crystal & symmetry & method & isotropic shear modulus [GPa] & isotropic Young's modulus [GPa] & isotropic Poisson's ratio & elastic constant C11 [GPa] & elastic constant C12 [GPa] & elastic constant C13 [GPa] & expt. \\
\hline
hexagonal ReB2 & P63/mmc & PBE0 & 301 & 712 & 0.181 & 700 & 184 & 125 & shear modulus 276 GPa (polycrystal, 300 K, resonant ultrasound spectroscopy), Young's modulus 712 GPa (polycrystal, nanoindentation), Poisson's ratio 0.21 (hexagonal ReB2 type, 295 K, resonant ultrasound spectroscopy), C11 674 GPa (hexagonal ReB2 type, 295 K, resonant ultrasound spectroscopy), C12 192 GPa (hexagonal ReB2 type, 295 K, resonant ultrasound spectroscopy), C13 185 GPa (295 K, resonant ultrasound spectroscopy) \\